First-principles data

- wurtzite aluminium phosphide, antimony dopant on a phosphorus site (SbP), sublattice concentration 1/18: PBEsol energy of substitution 1.39 eV
- In₂AsSb (P3m1, trigonal), (11-20) slab, t_film = 4.4 Å: HSE06 theoretical lowest direct bandgap 2.194 eV [experiment: InAs0.50Sb0.50 (alloy, zinc blende, F-43m): band gap 0.11 eV (film, 5 K, magneto-infrared transmission)]
- SnGeO₂ (P4/nmm, tetragonal), neutral tin antisite on the germanium site (SnGe), vs. pure elements, 32 atoms/cell: rev-vdW-DF2 formation energy -0.44 eV
- PbTe (Fm-3m), (110) surface, 4.5 Å film: HSE06 ionization potential (IP) 4.86 eV [experiment: PbTe (Fm-3m): ionisation energy 5 eV (sum of gap and electron affinity)]
- WVS₂Se₂ (P3m1, trigonal): vdW-DF-C09 average DOS within approximately ±0.4 eV of the Fermi level 0.332 states/eV per atom, spin polarisation in the vicinity of the Fermi level -14.87 %, highest spin magnetic moment among all atomic sites 0.668 Bohr magnetons
- Rb₄PbCl₆ (R-3c, rhombohedral): PBE average electron effective mass 2.59 m_0
- NbPBr (P-6m2), under -0.75% of biaxial strain in the (0001) plane: LDA average DOS within approximately ±0.4 eV of the Fermi level 0.558 states/eV per atom
- AuIn2, (110) film, about 9 Å thick, with Pt for the outermost Au: PBE work function Φ 4.22 eV
- Ga₃As₂Sb (P3m1, trigonal), germanium dopant on an antimony site (GeSb), sublattice concentration 1/4: PBEsol a 4.083 Å, lattice parameter c 10.11 Å, average nearest-neighbor distance at the 4-coordinate dopant site 2.436 Å, relative change in volume per atom -2.231 %
- Cu₂InAlO₄ (C2/m, monoclinic), (010) slab, t_film = 6.1 Å: PBEsol ionization potential (IP) 4.74 eV
- SrPd2As2 (I4/mmm): r2SCAN a 4.390 Å, lattice parameter c 10.34 Å [experiment: a = 4.376, c = 10.167 Å (ThCr2Si2-type, collapsed tetragonal, powder XRD)]
- AgCuAs₂Te₂ (Pmn2₁, orthorhombic), (100) slab, t_film = 6.5 Å: PBE mean nearest-neighbour distance 2.530 Å, distance between the top and bottom atomic planes of the slab 4.904 Å, smallest interatomic separation 2.396 Å
- Cd₃Se₂S (Cmc2₁, orthorhombic), (010) slab, t_film = 7.4 Å: HSE06@PBE electron affinity 4.14 eV
- NiFePdCo (P31m, trigonal): PBE net magnetization 1.37 Bohr magnetons per atom [experiment: Fe0.25Co0.25Ni0.25Pd0.25 (alloy, Fm-3m): saturation moment per atom 1.458 μB (50 K, isothermal magnetization curve)]
- K2NiF4-type Cs₂AgF₄ (I4/mmm, tetragonal), (001) slab, t_film = 7.4 Å: r2SCAN theoretical band gap 0.00 eV [experiment: bulk Cs2AgF4 (phase not stated): optical gap 2.2 eV (optical absorption)]
- In₂SeS (Pmn2₁, orthorhombic), (100) slab, t_film = 4.0 Å: HSE06@PBE electron affinity 3.93 eV
- monoclinic lanthanum tantalate, (001) slab, t_film = 11.4 Å: LDA electron affinity 2.07 eV
- fcc nickel: PBE average DOS within approximately ±0.4 eV of the Fermi level 1.496 states/eV per atom, spin polarisation in the vicinity of the Fermi level -65.13 %, highest spin magnetic moment among all atomic sites 0.645 Bohr magnetons [experiment: ordered moment 0.6 μB (fcc, for Ni, 0 K, neutron diffraction)]
- ferroelectric LiNbO3 (R3c), (11-20) surface, 7.7 Å film: PBE0@PBE electron affinity 3.25 eV [experiment: LiNbO3 (R3c): electron affinity 1.5 eV]
- NbSi₅C₆ (P3m1, trigonal): PBEsol average DOS within approximately ±0.4 eV of the Fermi level 0.200 states/eV per atom
- HfSnS4 (P3m1), P substituting for S (site 3 of 4), 1 in 16: HSEsol theoretical maximum gap around the Fermi energy 1.254 eV, theoretical highest occupied to lowest unoccupied eigenvalue gap 0.000 eV
- SnGeSe4 (P2/m), sheet, 4 layers: PBE+D3(BJ) mean nearest-neighbour distance 2.616 Å, separation of the outermost nuclei along the surface normal 20.95 Å, avg. interlayer spacing 5.937 Å
- CaMg2Sb2 (P-3m1), (10-11) surface, 17.7 Å film: PBE+D3 electron affinity 4.02 eV
- Ni2Ag3 (C2/m), (100) surface, 7.6 Å film: revPBE theoretical band gap 0.00 eV